Computed values

AgCuSnTe4Zn (114) surface (I-4, #82)
functional: r2SCAN+rVV10
specific surface energy: 0.51 J m⁻²

Bi2Mo2Ta3 (P4/mmm, #123)
functional: r2SCAN
formation energy per atom: -0.04 eV/atom

AgTa4S8 (P63/mmc)
functional: r2SCAN, Reuss's bound at 300 K
r2SCAN Reuss-averaged bulk modulus at 300 K: 38.9 GPa

GePt7 (331) surface (Fm-3m, #225)
functional: r2SCAN
specific surface energy: 1.55 J m⁻²

CaHfO8Ta2 (P2, #3)
functional: PBE0
calculated bandgap energy: 6.62 eV

Al10Mg4Zn7 (0001) surface (P-3, #147)
functional: r2SCAN
specific surface energy: 0.85 J m⁻²

AlGeMg (210) surface (Pnma, #62)
functional: r2SCAN
vacuum work function: 4.19 eV

Sc5Ir3 (P63/mcm), (0001) surface
functional: r2SCAN
remark: on (0001), C next to Sc, H to Ir and Sc
dissociative adsorption barrier of gas-phase CH4 (r2SCAN): 0.50 eV
activation barrier Ea for CH4(ads) dissociation calculated with the r2SCAN functional: 0.75 eV
CH4 dissociation TS energy (r2SCAN): 0.50 eV

O5TaU (C2/c, #15)
functional: r2SCAN+U
V/N: 14.0 Å³ per atom

Ge2W (I4/mmm, #139)
functional: r2SCAN
formation energy per atom: 0.13 eV/atom

Ba24F23LiN8 (Cm, #8)
functional: r2SCANh
V/N: 23.2 Å³ per atom

Ni4O6Si (Pmma, #51)
functional: r2SCAN+U
maximum local magnetic moment: 1.70 μB
magnetization: 0.00 T
energy change from FM to the most stable non-FM ordering: -77 meV per magnetic atom

MgAl2SnP4 (I-4)
functional: r2SCAN
magnetic moment per atom: 0.00 Bohr magnetons per atom

Mg10Ni5O21Sc4 (C2/m, #12)
functional: a calculation of effective masses (r2SCAN on HSE06's structure, without spin-orbit coupling)
electron effective mass in the lightest direction: 37.77 m0
electron effective mass for density of states calculations: 18.06 m0
energy separation to the next conduction band at the CBM: 0.04 eV
minimum energy separation to the next conduction band for states near the CBM: 0.00 eV
energy separation between the CBM and the opposite-spin conduction band edge: 0.00 eV
average hole effective mass: 35.64 m0

Mn2NZn (Cmcm, #63)
functional: r2SCAN
magnetic moment per atom: 0.00 Bohr magnetons per atom

PSi (P4/m, #83)
functional: r2SCAN
V/N: 25.1 Å³ per atom
measured: PSi (Cmc21): volume 20.64 Å³/atom (293 K, diffraction)